LuF3 in P-3m1 was studied in DFT-LDA, where its volume equals 13 Å³ per atom.
SnGe3Se4 in Pm (-0.75% (001) biaxial strain) was studied in rev-vdW-DF2, where its longest distance from Sn to its first shell of neighbours equals 2.813 Å and its strain normal to the (001) plane equals 0.294 %.
Within PBE+U, K2Mn2Ge2O7 in P-31m is found to have an energy of formation of -2.1 eV per atom.
Within PBE+D3(BJ), Al2NP in R3m (-1% biaxial strain in the (0001) plane) is found to have a volume of 15 Å³ per atom.
Within WC, Rh3Ge in Pm-3m (in the Pd3Ge lattice) is found to have a density of states within about 0.2 eV of the Fermi level of 1.370 states/eV per atom and a mean Fermi velocity of 2.199 10⁵ m/s.
Within DFT (PBEsol), a two-dimensional (2D) nanosheet of BiSbTe3 is found to have a mean in-plane Young's modulus of the sheet of 55.16 N/m.
CsInMoWO8 in P3m1 was studied in DFT (PBE) (remark: doubtful), where its mean electron mass equals 3.40 electron masses.
Within HSE06@PBE, BN in P6_3/mmc (-1% (0001) biaxial strain) is found to have a theoretical smallest direct gap of 5.004 eV. As measured, BN (hexagonal (h-BN), P63/mmc) has a smallest direct gap of 6.45 eV (film, doped, 300 K, photocurrent excitation spectroscopy).